S$_{5}$SeSn$_{4}$Te$_{2}$ (space group Cm, monoclinic) ((010) in-plane biaxial strain of +3%) was studied in DFT-PBE, where its cell volume per atom equals 29.0 Å^3/atom. Within SevenNet-l3i5 (machine-learned potential), CoPtNi2Si4 (space group Pm) (+1% uniaxial strain along [001]) is found to have a cell volume per atom of 12.8 Å^3/atom. Within DFT-r2SCAN, zinc-blende CGe (space group F-43m, cubic) (uniaxial strain ∥ [111]: +1.2%) is found to have a cell volume per atom of 12.0 Å^3/atom. CuPt-ordered InGaAs2 (space group R3m) was studied in DFT-PBE, where its cell volume per atom equals 26.7 Å^3/atom. Within PET-OMat-S (machine-learned potential), GaIn$_{3}$Sb$_{4}$ (space group R3m, rhombohedral) is found to have a cell volume per atom of 35.0 Å^3/atom. Within PET-OMAD-S (machine-learned potential), MgO$_{6}$Zn$_{5}$ (space group P-4m2, tetragonal) (uniaxial strain ∥ [100]: +1.5%) is found to have a cell volume per atom of 11.9 Å^3/atom. AlBNP (space group P3m1, trigonal) was studied in r2SCAN+D3(BJ)-ATM, where its cell volume per atom equals 11.4 Å^3/atom. MoCrB8 (space group C2/m) (+0.8% uniaxial strain along [010]) was studied in DFT-PBEsol, where its cell volume per atom equals 7.9 Å^3/atom. Measurements on CoSSb (Pmn21) find a volume of 17.15 Å³/atom (diffraction). CoSSb (space group P2$_{1}$3, cubic) was studied in MACE-MPA-0+D3(BJ) (machine-learned potential), where its cell volume per atom equals 16.1 Å^3/atom. Ga$_{2}$Se$_{3}$TeTl$_{2}$ (space group P3m1, trigonal) (uniaxial strain ∥ [11-20]: -2.4%) was studied in PET-MAD-S 1.6+D3(BJ) (machine-learned potential), where its cell volume per atom equals 28.2 Å^3/atom. Mo$_{3}$S$_{3}$Se$_{3}$Te$_{2}$W (space group Pm, monoclinic) ((001) in-plane biaxial strain of +3%) was studied in PBE+D3(BJ), where its cell volume per atom equals 20.9 Å^3/atom. Within DFT-PBE, Ga$_{2}$NiSe$_{4}$ (space group I-42m, tetragonal) ((001) in-plane biaxial strain of -0.5%) is found to have a cell volume per atom of 24.2 Å^3/atom. Al$_{3}$AsP$_{2}$ (space group Imm2, orthorhombic) was studied in GFN1-xTB (tight binding), where its cell volume per atom equals 21.4 Å^3/atom. ScFeGe (space group P-62m) (+1.6% uniaxial strain along [0001]) was studied in CHGNet 0.3.0 (machine-learned potential), where its cell volume per atom equals 16.0 Å^3/atom. PbCdS2 (space group P3m1) was studied in PET-OMat-S (machine-learned potential), where its cell volume per atom equals 30.8 Å^3/atom. In experiments on HgTe (F-43m), the volume is 33.50 Å³/atom (diffraction). coloradoite (HgTe) was studied in DFT-PBE, where its cell volume per atom equals 36.7 Å^3/atom. When NaH (Fm-3m) is measured, the volume is 14.53 Å³/atom (diffraction). Within RPBE, NaH (space group Fm-3m) is found to have a cell volume per atom of 14.9 Å^3/atom. Within DFT-PBE, Li$_{3}$O$_{2}$Rb (space group P-3m1, trigonal) is found to have a cell volume per atom of 21.0 Å^3/atom. WMoC2 (space group R-3m) was studied in PET-OMat-S (machine-learned potential), where its cell volume per atom equals 10.5 Å^3/atom. When unstrained BaO3Ti (Pm-3m) is measured, the volume is 13.14 Å³/atom (298 K, diffraction). Within DFT-PBE, cubic BaO$_{3}$Ti (space group Pm-3m, cubic) ((111) in-plane biaxial strain of -2%) is found to have a cell volume per atom of 12.7 Å^3/atom. In the lab, Se2Sn (P-3m1) shows a volume of 25.64 Å³/atom (diffraction). Se$_{2}$Sn (space group I-42d, tetragonal) was studied in DFT-PBE, where its cell volume per atom equals 34.6 Å^3/atom. anti-Ruddlesden–Popper As$_{2}$Ca$_{4}$O was studied in PET-OMAD-S (machine-learned potential), where its cell volume per atom equals 22.1 Å^3/atom. Cl$_{2}$CsNa (space group R-3m, rhombohedral) was studied in DFT-PBE, where its cell volume per atom equals 32.4 Å^3/atom. Si$_{4}$TaWZr$_{2}$ (space group Pm, monoclinic) was studied in DFT (LDA), where its cell volume per atom equals 15.6 Å^3/atom. Within MACE-MPA-0 (machine-learned potential), FePt3Pd2 (space group Pmmm) is found to have a cell volume per atom of 15.0 Å^3/atom. In experiments on GePt (Pnma), the volume is 16.08 Å³/atom (diffraction). Within DFT-PBEsol, GePt (space group F-43m, cubic) (remark: doubtful) is found to have a cell volume per atom of 21.4 Å^3/atom. Within DFT-PBEsol, CoNiSi$_{4}$ (space group P4/mmm, tetragonal) is found to have a cell volume per atom of 12.6 Å^3/atom. Within DFT-PBE, Ga$_{2}$NP (space group P3m1, trigonal) is found to have a cell volume per atom of 16.1 Å^3/atom. Within PET-OMat-S (machine-learned potential), Br$_{2}$ClCuK$_{2}$ (space group P3m1, trigonal) is found to have a cell volume per atom of 28.7 Å^3/atom. CoNi$_{2}$RuSi$_{8}$ (space group P2/m, monoclinic) ((001) in-plane biaxial strain of +1.2%) was studied in DFT-PBE, where its cell volume per atom equals 13.9 Å^3/atom. Within PET-OMat-S (machine-learned potential), HfN$_{3}$Ti$_{2}$ (space group Immm, orthorhombic) (uniaxial strain ∥ [100]: -1.2%) is found to have a cell volume per atom of 10.3 Å^3/atom. Experimentally, LaSb (Fm-3m) has a volume of 34.17 Å³/atom (diffraction). rock-salt LaSb was studied in DFT-PBEsol, where its cell volume per atom equals 33.5 Å^3/atom.